- beryllium aluminum oxide (Pnma, #62), using the r²SCAN-relaxed structure: QSGW with the vertex calculated bandgap energy 11.02 eV [experiment: band gap = 9.0 eV (single crystal, 300 K, estimate from VUV reflection and luminescence excitation spectra)]
- ferrous iodide (P-3m1, #164): PBE+U atomic volume 38.0 Å^3/atom
- RbPb2Br5 (I4/mcm, #140): r2SCAN+D3 formation energy from the elements -1.33 eV/atom
- β-gallium(II) sulfide (P63/mmc, #194): BEEF-vdW calculated E_g^dir 1.67 eV [experiment: smallest direct gap = 3.05 eV (hexagonal)]
- CrB-type niobium monoboride: PBE formation energy from the elements -0.80 eV/atom
- zinc-blende GaP (F-43m): optB86b-vdW formation energy from the elements -0.41 eV/atom [experiment: formation enthalpy = -103.8 kJ/mol (from red phosphorus)]
- FeB-type thorium monosilicide: optB88-vdW a-axis length 7.959 Å, b 4.174 Å, lattice parameter c 5.910 Å [experiment: a = 7.88, b = 4.15, c = 5.89 Å (diffraction, on the paper's own axes)]
- cubic cesium lead trichloride: r²SCAN modulus of elasticity in shear (isotropic) 10.5 GPa, isotropic Young's modulus 27.6 GPa, isotropic Poisson's ratio 0.314, stiffness matrix element C11 57.4 GPa, stiffness matrix element C12 8.4 GPa, stiffness matrix element C13 8.4 GPa [experiment: shear modulus = 5.67 GPa (cubic perovskite, single crystal, 323 K, isotropic Hill average from single-crystal elastic constants, ultrasonic pulse), Poisson's ratio = 0.373 (cubic perovskite, single crystal, 323 K, isotropic Hill average from single-crystal elastic constants, ultrasonic pulse)]
- Y-124 (Y-124): BEEF-vdW formation energy from the elements -1.70 eV/atom
- brownmillerite Sr2Co2O5 (Ima2, #46): vdW-DF2 atomic volume 14.0 Å^3/atom [experiment: volume = 13.36 Å³/atom (diffraction)]
- yttrium hexaboride (Pm-3m, #221): HSE06+D3 formation energy from the elements -0.46 eV/atom
- ZrSi2 (Cmcm): HSEsol a-axis length 3.667 Å, b 14.613 Å, lattice parameter c 3.637 Å [experiment: a = 3.698, b = 14.761, c = 3.665 Å (X-ray powder diffraction, on the paper's own axes)]
- LiEuPSe4 (Ama2, #40): vdW-DF2 site-resolved spin magnetic moment of Eu 6.78 μ_B
- Ni (Fm-3m): HSE06+D3 a-axis length 3.453 Å [experiment: a = 3.52 Å (fcc, 298 K)]
- rhombohedral chromium(III) bromide: r2SCAN0 net magnetic moment μ 0.75 Bohr magnetons per atom [experiment: saturation moment per atom = 0.75 μB (layered rhombohedral, magnetization)]
- B2 rhodium aluminide (Pm-3m, #221): r²SCAN a-axis length 2.977 Å [experiment: a = 2.99 Å (CsCl type)]